Experimentally, Zr (P63/mmc) has a volume of 23.28 Å³/atom (diffraction). With EAM (force field), we obtain for α-zirconium in P6<sub>3</sub>/mmc, #194 a V/N of 23 A^3/atom. With DFT (PBE), we obtain for AlBAs2 in P-4m2 (at 2 GPa) a V/N of 18 A^3/atom. In the lab, unstrained BAs (F-43m) shows a volume of 13.63 Å³/atom (diffraction). With optB88-vdW, we obtain for cubic boron arsenide ((111)-plane biaxial strain: -0.8%) a V/N of 14 A^3/atom. Calculations on Ti<sub>4</sub>CN<sub>2</sub> in I4/mmm, #139 with PET-MAD-S 1.6 (machine-learned potential) yield a V/N of 11 A^3/atom. Measurements on unstrained MgAg (Pm-3m) find a volume of 18.16 Å³/atom (diffraction). Calculations on B2 MgAg ((110)-plane biaxial strain: +0.8%) with DFT (PBE) yield a V/N of 19 A^3/atom. Measurements on unstrained LaB6 (Pm-3m) find a volume of 10.26 Å³/atom (diffraction). Calculations on LaB6 in Pm-3m (+2% uniaxial strain along [001]) with DFT (PBEsol) yield a V/N of 10 A^3/atom. With DFT (PBE), we obtain for Be<sub>2</sub>SeS in P-4m2, #115 a V/N of 16 A^3/atom. With DFT (LDA), we obtain for GaAlAs<sub>2</sub> in P-4m2, #115 a V/N of 22 A^3/atom. Experiment gives Hf (P63/mmc) a volume of 22.38 Å³/atom (diffraction). With DFT (r2SCAN), we obtain for hcp Hf in P63/mmc a V/N of 22 A^3/atom. Experiment gives unstrained Sb (R-3m) a volume of 30.21 Å³/atom (299 K, diffraction). Calculations on rhombohedral antimony ((10-10)-plane biaxial strain: -2%) with DFT (PBEsol) yield a V/N of 29 A^3/atom. When unstrained ZrMo2 (Fd-3m) is measured, the volume is 18.15 Å³/atom (diffraction). With PET-OMat-S (machine-learned potential), we obtain for ZrMo<sub>2</sub> Laves phase ((001)-plane biaxial strain: +2.4%) a V/N of 19 A^3/atom. With DFT (LDA), we obtain for TiSiC<sub>2</sub> in P3m1, #156 (+2.25% axial strain in the [11-20] direction) a V/N of 11 A^3/atom. Experimentally, CsAu (Pm-3m) has a volume of 38.60 Å³/atom (293 K, diffraction). With PBEsol+D3(BJ), we obtain for CsAu (cesium auride) in Pm-3m, #221 a V/N of 33 A^3/atom. With r2SCAN+rVV10, we obtain for rock salt calcium selenide in Fm-3m, #225 a V/N of 26 A^3/atom. When SrGaSnH (P3m1) is measured, the volume is 22.59 Å³/atom (diffraction). Calculations on SrGaSnH in P3m1 with DFT (PBEsol) yield a V/N of 21 A^3/atom. Experiment gives In (I4/mmm) a volume of 26.02 Å³/atom (diffraction). With PBE+D3(BJ), we obtain for body-centered tetragonal indium a V/N of 26 A^3/atom. With revTPSS, we obtain for B<sub>2</sub>NAs in P-4m2, #115 a V/N of 10 A^3/atom. With DFT (r2SCAN), we obtain for IrRhAl<sub>2</sub> in P4/mmm, #123 a V/N of 13 A^3/atom. Calculations on AlBP<sub>2</sub> in P3m1, #156 ((11-20)-plane biaxial strain: +1%) with PET-OMat-S (machine-learned potential) yield a V/N of 16 A^3/atom. Calculations on YPt<sub>5</sub> in P6/mmm, #191 with revPBE yield a V/N of 19 A^3/atom. With DFT (PBEsol), we obtain for VNb in Pm-3m a V/N of 15 A^3/atom. Experimentally, NaNbSe2 (P63/mmc) has a volume of 20.10 Å³/atom (diffraction). With PET-MAD-S 1.6 (machine-learned potential), we obtain for NaNbSe<sub>2</sub> in P6<sub>3</sub>/mmc, #194 a V/N of 20 A^3/atom. Calculations on CoCuAl<sub>3</sub> in P3m1, #156 with PET-OMat-S (machine-learned potential) yield a V/N of 14 A^3/atom. With DFT (PBEsol), we obtain for RhCuAl<sub>2</sub> in Fm-3m, #225 a V/N of 13 A^3/atom. In the lab, unstrained SrSe (Fm-3m) shows a volume of 30.23 Å³/atom (diffraction). Calculations on rock-salt SrSe in Fm-3m (-2.4% biaxial strain in the (001) plane) with optB88-vdW yield a V/N of 29 A^3/atom. Calculations on WTi<sub>3</sub> in P4/mmm, #123 with MACE-MPA-0 (machine-learned potential) yield a V/N of 17 A^3/atom. As measured, Sc (P63/mmc) at ambient pressure has a volume of 24.97 Å³/atom (diffraction). Calculations on hcp scandium (external pressure of 4.5 GPa) with DFT (PBEsol) yield a V/N of 22 A^3/atom. Calculations on SnSi3 in P-4m2 with SCAN yield a V/N of 23 A^3/atom. Calculations on D019 Ti<sub>3</sub>Sn in P6<sub>3</sub>/mmc, #194 with DFT (PBEsol) yield a V/N of 17 A^3/atom. Experiment gives TiH2 (I4/mmm) a volume of 7.25 Å³/atom (diffraction). With DFT (PBE), we obtain for ε-titanium hydride in I4/mmm, #139 a V/N of 7 A^3/atom. In experiments on unstrained ZnO (P63mc), the volume is 11.90 Å³/atom (293 K, diffraction). With DFT (PBEsol), we obtain for ZnO (zinc oxide) in F-43m, #216 ((001)-plane biaxial strain: +2.25%) a V/N of 12 A^3/atom. With r2SCAN+rVV10, we obtain for GeSiC<sub>2</sub> in P-6m2, #187 a V/N of 15 A^3/atom.